DFT results

formula, space group, method, calculated band gap [eV], expt.
Cu2CdSiTeS3, Cm, r2SCANh, 1.68, -
BiCu23GaAs7S32, Cm, r2SCANh, 0.65, -
AgAsS2, R-3, HSE06, 2.34, "AgAsS2 (phase not stated): band gap 2.11 eV (295 K, indirect, polarization parallel to crystal axis, indirect absorption edge)"
lithium metaantimonate, C2/m, DD-r2SCANH with spin-orbit coupling, 6.38, -
SrGeOSe2, P212121, HSE06, 3.55, band gap 3.16 eV (UV-vis diffuse reflectance)
ordered AlSe0.25S0.75, P63/mmc, DD-RSH-CAM with spin-orbit coupling, 2.45, -
BiSb3O4(AsO4)4, P1, HSE06, 3.27, -
TiNbMnFe, F-43m, r2SCAN, 0.00, -
Mg4N2Se, Fd-3m, HSE06, 3.28, -
Sr2HfO4, P42/ncm, PBE0, 6.16, -
CsSiTe2, I-42m, HSE06, 2.70, -
Sr2SnGe3(PO4)6, P-1, r2SCANh, 5.55, -
Ba5P3, Cmcm, HSE06, 0.00, -
Ra7Ba25O32, Pm-3m, HSE06, 3.14, -
Ge5O(AsO4)6, R-3, HSE06, 4.81, -
Gd2ZrO5, Cmcm, HSE06, 5.48, -